Simulation summary

AgInCuSn(1 0 0) surface (Pmn21, no. 31), 4.1 Å film / r2SCAN+rVV10 (remark: doubtful) / DOS near E_F (about ±0.2 eV) 0.412 states/eV per atom
NbMoAs4(1 0 0) surface (C2/m, no. 12), 8.4 Å film / PBE / vacuum work function 4.72 eV
Hg4ZnTe5(11-20) surface (R3m, no. 160), 9.1 Å film / PET-OMat-S+D3(BJ) (machine-learned potential) / surface formation energy 0.27 J m⁻²
Hf3Zr3SiC2N3(0 1 0) surface (Cm, no. 8), 15.0 Å film / r2SCAN / vacuum work function 2.88 eV
La2Zr2O7 (Fd-3m), N substituting for O (next to 4 La), 1 in 28 / PBE / net spin magnetisation per cell 0.999 μ_B / largest atomic spin magnetic moment 0.441 μ_B
Ag2PdSn (Pmmn) / PET-MAD-S 1.6 (machine-learned potential) / G_VRH 23.48 GPa / VRH-averaged elastic modulus E 65.10 GPa
rock-salt NaBr (Fm-3m) / r2SCAN / heat of formation -1.91 eV/atom [lab value: formation enthalpy = -359.9 kJ/mol (298 K, thermochemical tables)]
PtNiCuAl2(11-20) surface (P3m1, no. 156), 4.1 Å film / PBEsol / vacuum work function 4.65 eV
half-Heusler YNiBi (F-43m), neutral Y interstitial, 24-atom cell / PBEsol (remark: doubtful: the moment doesn't fit the electron count, so bands are partly filled on this k-mesh) / net spin magnetisation per cell 0.597 μ_B / largest atomic spin magnetic moment 0.044 μ_B
ThTiB4 (Cmmm, no. 65), carbon on the boron site (site 2 of 3), 12.5% C / LDA / DOS near E_F (about ±0.4 eV) 0.272 states/eV per atom
α-NaS (P-62m), (10-10) surface, 4.4 Å film / PBE / ionization potential 3.51 eV
Zr3TaAl2C2 (P3m1, no. 156), nitrogen on the carbon site (next to 6 Zr), 1 in 8 / PBEsol / substitutional energy -2.38 eV
GaN (gallium mononitride), (10-10) slab, 8.4 Å film / HSE06@PBE / ionization potential 6.51 eV [lab value: GaN (P63mc): ionisation energy = 7.5 eV (p-type; sum of electron affinity and band gap)]
MnP-type platinum monosilicide(0 0 1) surface, 12.0 Å film / PBEsol / vacuum work function 4.77 eV [lab value: PtSi (Pnma): work function = 5.4 eV (300 K)]
B20 rhodium monogermanide(0 0 1) surface, 9.7 Å film / PET-OMAD-S (machine-learned potential) / surface formation energy 1.26 J m⁻²
Y2RhZn (P4/mmm, no. 123), neutral rhodium vacancy, 32-atom cell / vdW-DF-cx / DOS near E_F (about ±0.4 eV) 0.716 states/eV per atom